{"compound": "monoclinic IrPt₂NiSi₄", "space_group": "Pm", "method": "SevenNet-0 (machine-learned potential)", "formation energy [eV/atom]": -0.66}
{"compound": "CuInS₂", "system": "isolated sheet", "method": "DFT-PBEsol", "remark": "doubtful: it includes the strain energy of another functional's geometry", "formation energy [eV/atom]": -0.24}
{"compound": "CrWSb2", "space_group": "P-3m1", "method": "DFT-PBE", "formation energy [eV/atom]": 0.44}
{"compound": "orthorhombic LiH₂N", "space_group": "Pccn", "method": "vdW-DF-C09", "formation energy [eV/atom]": -0.66, "experiment": "LiH2N (I-4): formation enthalpy = -179.5 kJ/mol, or -0.4651 eV/atom (powder, 298.15 K, National Bureau of Standards selected thermochemical value)"}